Calculated properties

formula & space group & case & theory & volume per atom [A^3/atom] & expt. \\
\hline
triclinic Cr5Sc5HgF30 & P1, #1 & - & r2SCAN+U & 14.7 & - \\
MgSiO$_{3}$ (magnesium metasilicate) & Pnma, no. 62 & - & r²SCAN & 10.0 & MgSiO3 (Pbca): volume = 10.41 Å³/atom (diffraction) \\
Mg$_{2}$ScN$_{2}$H & P-3m1, no. 164 & - & r²SCAN & 11.2 & - \\
SrCa$_{2}$In$_{2}$N$_{4}$ (strontium calcium indium nitride) & P2$_{1}$/m, no. 11 & - & r²SCAN & 17.0 & - \\
ordered Sc$_{0.4}$Ga$_{0.6}$N & P3m1, no. 156 & NM calculation & r²SCAN & 11.4 & - \\
BaNiInO4 & P31c & - & r2SCAN+U & 13.2 & - \\
BeP & F-43m & - & r²SCAN & 15.2 & - \\
La$_{2}$Yb$_{2}$Te$_{5}$ (lanthanum ytterbium telluride) & C2/m, no. 12 & - & r²SCAN & 36.9 & - \\
Li$_{2}$Ag$_{5}$F$_{12}$ (lithium silver fluoride) & P-1, no. 2 & - & r²SCAN & 13.1 & - \\
Y$_{2}$Ni$_{2}$O$_{5}$ (yttrium nickel oxide) & P2/m, no. 10 & - & r2SCAN+U & 11.7 & - \\
TiF$_{2}$ (titanium difluoride) & P4$_{2}$/mnm, no. 136 & - & r²SCAN & 13.1 & TiF2 (Fm-3m): volume = 11.42 Å³/atom (diffraction) \\
Ti$_{7}$Mn$_{2}$Cu$_{3}$O$_{2}$ (titanium manganese copper oxide) & Imma, no. 74 & - & r²SCAN & 13.0 & - \\
La$_{3}$GdO (lanthanum gadolinium oxide) & Pm-3m, no. 221 & - & r2SCAN+rVV10 & 27.7 & - \\
BiFeInTe4 & P3m1 & - & r2SCAN+rVV10 & 31.8 & - \\
PtTi$_{2}$Te$_{4}$ (platinum titanium telluride) & P3, no. 143 & - & r2SCAN+rVV10 & 27.6 & - \\
ZnInPTe & Pmn21 & - & r2SCANh & 26.9 & - \\